Computed values

1. cubic CuCd3 (space group Pm-3m, #221): PBEsol bulk elastic modulus 82 GPa
2. trigonal Sn3SSe2 (space group P-3m1, #164): PBE bulk elastic modulus 50 GPa
3. CsRbGe2I6 (space group Pm): PET-MAD-S 1.6 (machine-learned potential) bulk elastic modulus 8 GPa
4. VNb2CN2 (space group C2): PET-MAD-S 1.6 (machine-learned potential) bulk elastic modulus 274 GPa
5. orthorhombic Mg5ZnSe6 (space group Cmmm, #65): MACE-MPA-0 (machine-learned potential) bulk elastic modulus 63 GPa
6. orthorhombic ordered SrZr0.5Ti0.5O3 (space group Amm2, #38): MACE-MPA-0 (machine-learned potential) bulk elastic modulus 123 GPa
7. trigonal Sr2PbMnO6 (space group P-3m1, #164): CHGNet 0.3.0 (machine-learned potential) (remark: not the ground state) bulk elastic modulus 52 GPa
8. trigonal Mo4BCP2 (space group P-3m1, #164): SevenNet-0 (machine-learned potential) bulk elastic modulus 280 GPa
9. wurtzite InAs (space group P63mc): r2SCAN+D3(BJ) bulk elastic modulus 59 GPa; vs observed: InAs (zincblende, F-43m): bulk modulus = 60 GPa
10. trigonal ordered ZnS0.5Te0.5 (space group P3m1, #156): PET-OMAD-S (machine-learned potential) bulk elastic modulus 59 GPa
11. Mg3ZnO4 (space group P3m1): PBE bulk elastic modulus 119 GPa
12. orthorhombic ordered AgCl0.6I0.4 (space group Immm, #71): GFN1-xTB (tight binding) bulk elastic modulus 57 GPa
13. rhombohedral Ga4NP3 (space group R3m, #160): GFN1-xTB (tight binding) bulk elastic modulus 72 GPa
14. orthorhombic HfSiO4 (space group Cmmm, #65): PET-OMat-S (machine-learned potential) bulk elastic modulus 240 GPa
15. orthorhombic VFeCoNi (space group Pmmm, #47): SevenNet-0 (machine-learned potential) bulk elastic modulus 155 GPa
16. Ti3Sn (space group Pm-3m): PBE bulk elastic modulus 114 GPa
17. tetragonal RbTlMg2F6 (space group P4/mmm, #123): PET-MAD-S 1.6 (machine-learned potential) bulk elastic modulus 72 GPa
18. rhombohedral VCr3Si4 (space group R3, #146): PET-OMat-S (machine-learned potential) bulk elastic modulus 178 GPa
19. cubic ZrCoP (space group F-43m, #216): LDA bulk elastic modulus 195 GPa
20. Ge: PBE bulk elastic modulus 59 GPa; vs observed: bulk modulus = 77.8 GPa
21. Ni3Si (space group Pm-3m), on the lattice of Ni3Ge: PBEsol bulk elastic modulus 186 GPa
22. hexagonal Cr2Nb3N5 (space group P-6m2, #187): PET-OMat-S (machine-learned potential) bulk elastic modulus 262 GPa
23. InAlO3 (space group R-3c): PBEsol bulk elastic modulus 197 GPa
24. rhombohedral Sc3AlO6 (space group R32, #155): SevenNet-l3i5 (machine-learned potential) bulk elastic modulus 181 GPa
25. SnO2 (space group P42/nmc), on the lattice of ZrO2: PBEsol bulk elastic modulus 217 GPa; vs observed: unstrained SnO2 (P42/mnm): bulk modulus = 212.3 GPa (adiabatic)
26. GaSb: PET-OMat-S (machine-learned potential) bulk elastic modulus 46 GPa; vs observed: bulk modulus = 56 GPa (polycrystal, 298 K)
27. rhombohedral ordered Ga0.5Al0.5N (space group R3m, #160): LDA bulk elastic modulus 160 GPa
28. trigonal PtNiGe (space group P3m1, #156): PET-OMat-S (machine-learned potential) bulk elastic modulus 144 GPa
29. hexagonal BP (space group P-6m2, #187): GFN1-xTB (tight binding) bulk elastic modulus 76 GPa; vs observed: BP (zinc blende, F-43m): bulk modulus = 173 GPa (elastic measurements)
30. Co2FeTl (space group Fm-3m): SevenNet-l3i5 (machine-learned potential) bulk elastic modulus 114 GPa
31. hexagonal ordered InSe0.5S0.5 (space group P-6m2, #187): PET-MAD-S 1.6+D3(BJ) (machine-learned potential) bulk elastic modulus 31 GPa
32. hexagonal Ag2CuSn (space group P-6m2, #187): PET-MAD-S 1.6 (machine-learned potential) bulk elastic modulus 84 GPa